Crystal, Space group, Case, Theory, Remark, Result, experiment
PdNi3Sn2Si2, Pm, -, PET-OMat-S (machine-learned potential), -, G_VRH 39.06 GPa; VRH Young's modulus 105.5 GPa, -
Ca2CuO3, Immm, -, DFT (PBEsol), -, atomic volume 12.3 Å3/atom, volume = 12.56 Å³/atom (diffraction)
Sr₂FeNbO₆, "P4/mmm, No. 123", "biaxial ε∥ = +3%, (110) plane", DFT (r2SCAN), -, calculated Eg 0.00 eV, "unstrained Sr2FeNbO6 (cubic double perovskite, Fm-3m): band gap = 2.06 eV"
wurtzite CdTe, -, at p = 1 GPa, DFT (PBE), -, lowest Γ-point phonon frequency excluding acoustic modes (imaginary reported as negative) 26.14 1/cm, -
NaAgSe, "P4/nmm, No. 129", "biaxial ε∥ = +0.75%, (001) plane", DFT (PBE), -, atomic volume 22.8 Å3/atom, -
BiAsSeTe₂, -, atomically thin sheet, DFT (PBEsol), -, conduction band minimum below the vacuum level 4.58 eV, -
TiTa, "Cmmm, No. 65", "biaxial ε∥ = +1%, (010) plane", DFT (PBE), -, a 3.318 angstrom; cell parameter along the b axis 4.589 angstrom; lattice parameter c 4.682 angstrom; density ρ 10.66 g/cm3; average nearest-neighbour interatomic distance 2.831 angstrom; shortest Ti nearest-neighbour distance 2.831 angstrom, -
MgZrO₃, "Pnma, No. 62", -, DFT (PBEsol), -, calculated lowest direct bandgap 4.038 eV, -
WMo₃Se₈, "Pm, No. 6", -, PBE+D3(BJ), -, N(E) within ~0.4 eV of EF 0.307 states/eV per atom, -
SnSi3C2Ge2, P3m1, -2% biaxial strain in the (0001) plane, PET-MAD-S 1.6 (machine-learned potential), -, atomic volume 16.4 Å3/atom, -
Tl₂TaNbS₅O, "Pmmm, No. 47", at p = 3 GPa, PW91, doubtful, DOS(EF) 0.214 states/eV per atom, -
rock-salt CsF, "Fm3̄m, No. 225", "biaxial ε∥ = +2%, (001) plane", MACE-MPA-0 (machine-learned potential), without LO-TO splitting, highest-frequency Γ mode without LO–TO splitting 119 1/cm, "CsF (Fm-3m): highest zone-centre phonon = 127 cm⁻¹ (film, far-infrared transmission)"
CdPbS2, Pmmn, -, DFT (PBEsol), -, atomic volume 22.7 Å3/atom, -
C49 TiSi₂, "Cmcm, No. 63", -, DFT (PBE), -, density ρ 4.017 g/cm3; average nearest-neighbour interatomic distance 2.503 angstrom; a 3.547 angstrom; cell parameter along the b axis 13.56 angstrom; lattice parameter c 3.578 angstrom; Ti-site bond length averaged over the 10 nearest neighbours 2.669 angstrom, "density = 3.85 g/cm³ (C49, X-ray); TiSi2 (Cmcm): a = 3.55, b = 13.49, c = 3.55 Å (film, X-ray diffraction, on the paper's own axes)"
Nd₂Co₁₅Ga₂, "R3̄m, No. 166", -, DFT (PBE), -, E_f -0.08 eV per atom, -
WNi₂Cu, "Fm3̄m, No. 225", -, EAM (force field), -, atomic volume 12.7 Å3/atom, -
ZnSiN₂, "R3m, No. 160", -, PBE+D2, -, E_f -0.58 eV per atom, -
CoNiSi₄, "R3̄m, No. 166", -, DFT (PBEsol), -, atomic volume 12.7 Å3/atom, -
willemite-II Si₃N₄, "I4̄3d, No. 220", -, PET-MAD-S 1.6+D3(BJ) (machine-learned potential), -, E_f -1.28 eV per atom, "Si3N4 (β, P63): formation enthalpy = -1.226 eV/atom"
In₂NAs, "R3m, No. 160", "biaxial ε∥ = -1%, (0001) plane", DFT (PBE), without LO-TO splitting, highest-frequency Γ mode without LO–TO splitting 455 1/cm, -
dolomite CaMgC₂O₆, -, -, GW (G0W0@PBE), -, calculated lowest direct bandgap 8.983 eV, -
MnFePd₃Co₃, "P2/m, No. 10", "biaxial ε∥ = +4.5%, (010) plane", DFT (LDA), -, net magnetic moment μ 1.52 μB/atom, -
GeInGaS₄, "I4̄m2, No. 119", -, PET-MAD-S 1.6 (machine-learned potential), -, E_f -0.45 eV per atom, -
ZrTiSi₂, "Pmc2₁, No. 26", under uniaxial strain of -1% in the [100] direction, CHGNet 0.3.0 (machine-learned potential), -, strain-induced change in total energy 0.347 meV per atom; uniaxial stress (tension positive) -0.664 GPa, -